Computed values

At the DFT-r2SCAN level, Heusler MnNi2Sb [Fm-3m] shows a magnetic moment per atom of 1.07 μ_B/atom. Measurements on MnNi2Sb (Fm-3m) find a saturation moment per atom of 0.8175 μB (low-temperature magnetization).
According to DFT (LDA), FePb2TaO6 [Pmna, no. 53] (remark: not the ground state) has a magnetic moment per atom of 0.37 μ_B/atom.